DFT results

Compound, Space group, Case, Functional, Remark, Computed min. direct gap [eV], experiment
trigonal CdZnSSe, #156, "(11-20) slab, 8.2 Å thick film", PBEsol+D3(BJ), -, 1.833, "Cd0.5Zn0.5S0.5Se0.5 (wurtzite, P63mc): band gap 2.43 eV (film, 300 K, optical transmission)"
aragonite-type strontium carbonate, -, "(010) slab, 10.3 Å thick film", LDA, -, 3.745, -
monoclinic KSbS2, #15, -, PBE0@PBE, -, 3.002, "band gap 1.67 eV (polycrystal, 300 K, database entry flagged as not calculated)"
trigonal Sr2CaF6, #164, "(11-20) slab, 3.9 Å thick film", HSE06@PBE, -, 7.899, -
monoclinic antimony tribromide (SbBr3), #12, "atomically thin sheet, 2-layer-thick film", HSE06, -, 3.104, -
HgZnSSe, P3m1, "(11-20) surface, 4.0 Å film", PBEsol, -, 2.132, -
tetragonal Cs2BrI, #123, -, HSE06@PBE, -, 4.740, -
rhombohedral thallium bismuth selenide (TlBiSe2), #166, -, HSE03, -, 0.527, -
monoclinic potassium bisulfide (KHS), #11, -, GLLB-SC, -, 6.679, -
monoclinic W2Se3S, #8, -, LAK, -, 1.523, -
Cs2AgGaCl6, P-3m1, "(11-20) surface, 11.1 Å film", PBE, -, 2.181, -
trigonal CaPb3I8, #164, -, HSE06@PBE, -, 3.405, -
orthorhombic tridymite (SiO2), C2221, "(110) surface, 8.8 Å film", HSE06@PBE, -, 4.428, "bulk SiO2 (P42/mnm): optical gap 8.75 eV (single crystal, 290 K, optical absorption threshold)"
monoclinic hafnium titanate (HfTiO4), #7, -, GLLB-SC, -, 4.638, -
orthorhombic CGeSi4, #44, "(100) slab, 3.6 Å thick film", PBEsol, -, 0.209, -
GaS, P-6m2, -, HSE06@PBE, -, 2.505, GaS (P63/mmc): smallest direct gap 2.92 eV (modulated reflectance at room temperature)
orthorhombic HfSnS4, #74, -, HSE06@PBE, -, 1.187, -
orthorhombic hafnium germanate (HfGeO4), #65, "(100) slab, 9.8 Å thick film", HSE06@PBE, -, 2.421, -
HfZrO4, I41/a, -, HSE06@PBE, -, 6.249, -
rhombohedral zinc silicon nitride (ZnSiN2), #160, "(11-20) slab, 4.6 Å thick film", HSE06@PBE, -, 2.628, -
rhombohedral GeSb2Se2Te2, #160, -, HSE06, -, 0.379, -
SnGeO4, Cmmm, "(010) surface, 10.0 Å film", PBE, -, 0.840, -
rhombohedral Al4P3As, #160, "(11-20) slab, 7.9 Å thick film", HSE06, -, 2.280, -
rocksalt calcium telluride, -, "(001) slab, 12.6 Å thick film", HSE06, -, 2.522, -
MoO3-II, P21/m, -, optB88-vdW, -, 2.496, "MoO3 (orthorhombic alpha-MoO3, Pnma): smallest direct gap 3.2 eV (nanostructure, diffuse reflectance spectroscopy)"
ZrNCl, R-3m, "sheet, 2 layers", optB88-vdW, -, 2.146, "bulk ZrNCl (R-3m): smallest direct gap 3.4 eV (at an unstated temperature, by optical absorption)"
diamond (carbon), -, "(111) slab, H-passivated thin film, t = 6.2 Å", HSE06@PBE, -, 3.665, "bulk C (diamond, Fd-3m): smallest direct gap 7.12 eV (natural diamond, onset of direct absorption, optical absorption)"
monoclinic BiSbTe3, #10, "atomically thin sheet, layer number N = 1", LDA, -, 0.985, -
orthorhombic MgZr2O5, #63, "(001) slab, 15.6 Å thick film", PBEsol, -, 3.988, -
scheelite calcium tungsten oxide, -, "(001) slab, 8.6 Å thick film", HSE06@PBE, -, 5.794, -
tetragonal YScN2, #129, -, PBE, doubtful: the gap is so narrow that the bands may be crossed or inverted, 0.082, -
trigonal GeSi3C3Sn, #156, "(11-20) slab, 6.7 Å thick film", r2SCAN, -, 0.800, -